Q: What does DFT (PBEsol) give for the (100) SrCaTi2O6 surface [I-42m, no. 121] (film thickness 10.8 Å)?
A: The calculated smallest valence-to-conduction band gap at the same k-point is 2.616 eV.

Experiment gives bulk Sr3SiO (Pnma) a band gap of 0.84 eV (powder, diffuse reflectance).
Task: estimate the HSE12s result for the (001) orthorhombic inverse perovskite Sr3SiO surface (film thickness 10.6 Å).
Answer: calculated smallest valence-to-conduction band gap at the same k-point 0.347 eV

Q: What does HISS give for the (11-20) ScInN2 surface [P3m1, no. 156] (film thickness 7.1 Å)?
A: The calculated smallest valence-to-conduction band gap at the same k-point is 2.616 eV.

Task: estimate the rev-vdW-DF2 result for the (010) RbHg2InTe4 surface [I222, no. 23] (film thickness 4.4 Å).
Answer: calculated smallest valence-to-conduction band gap at the same k-point 2.014 eV